Calculated properties

With PBEsol, we obtain for Ru (elemental ruthenium) in No. 166 a ρ(300 K) of 10.5 micro-ohm cm. As measured, Ru (P63/mmc) has a resistivity of 7.1 μΩ cm (polycrystal, 273 K, handbook value).

Calculations on C2HfNb in No. 166 ((11-20) in-plane biaxial strain of +2%) with PBEsol yield a ρ(300 K) of 21.7 micro-ohm cm.

Calculations on LaYS2 in R3m with PBEsol yield a ρ(300 K) of 23.1 micro-ohm cm.

With PBEsol, we obtain for AuGeLu in No. 186 (remark: doubtful) a ρ(300 K) of 69.2 micro-ohm cm. When it is measured, the resistivity is 90 μΩ cm (polycrystal, 300 K).

With PBEsol, we obtain for MoRhTaTi in No. 99 a ρ(300 K) of 19.9 micro-ohm cm.

With r2SCAN, we obtain for AgLi2Sn in No. 225 (in the Rh2AgSn lattice) (remark: doubtful: two programs disagree under PBEsol) a ρ(300 K) of 13.8 micro-ohm cm.

With r2SCAN, we obtain for Sc2ZnZr in No. 99 a ρ(300 K) of 92.0 micro-ohm cm.

Calculations on CoCuIn3 in No. 156 ((11-20) in-plane biaxial strain of +2%) with PBEsol yield a ρ(300 K) of 11.8 micro-ohm cm.

Calculations on GaNi2Sb in No. 187 with PBEsol yield a ρ(300 K) of 8.5 micro-ohm cm.

With r2SCAN, we obtain for Mo5Nb3 in No. 65 a ρ(300 K) of 4.7 micro-ohm cm.

With PBEsol, we obtain for NTaZr in No. 129 a ρ(300 K) of 19.7 micro-ohm cm.

With PBEsol, we obtain for PPt5Sc in No. 123 a ρ(300 K) of 15.6 micro-ohm cm.

Calculations on Ge2Pd2Sr in No. 139 with r2SCAN yield a ρ(300 K) of 31.4 micro-ohm cm.

With PBEsol, we obtain for LaPt3 in Pm-3m a ρ(300 K) of 11.5 micro-ohm cm.

Calculations on Mo2Nb2Ru in No. 139 with PBEsol yield a ρ(300 K) of 31.7 micro-ohm cm.

With PBEsol, we obtain for IrNbZr2 in No. 40 a ρ(300 K) of 57.4 micro-ohm cm.

With r2SCAN, we obtain for AlLa in No. 221 (in the MgLa lattice) a ρ(300 K) of 31.9 micro-ohm cm.

With PBEsol, we obtain for YB2C2 in P4/mbm (on the lattice of LaB2C2) a ρ(300 K) of 28.9 micro-ohm cm.

Calculations on C4Mo2TaW in No. 156 with r2SCAN yield a ρ(300 K) of 27.6 micro-ohm cm.

Calculations on PtRu2Sc3 in No. 65 (in the Sc3Ru2Ni lattice) with PBEsol yield a ρ(300 K) of 4.8 micro-ohm cm.

Calculations on GaP2 in No. 205 (in the SiP2 lattice) with PBEsol yield a ρ(300 K) of 18.0 micro-ohm cm.

With PBEsol, we obtain for Nb2TaW3 in No. 123 a ρ(300 K) of 4.6 micro-ohm cm.

Calculations on N4NbTiZr2 in No. 25 with PBEsol yield a ρ(300 K) of 23.8 micro-ohm cm.

Calculations on Mo2Nb2W in No. 139 with r2SCAN yield a ρ(300 K) of 5.4 micro-ohm cm.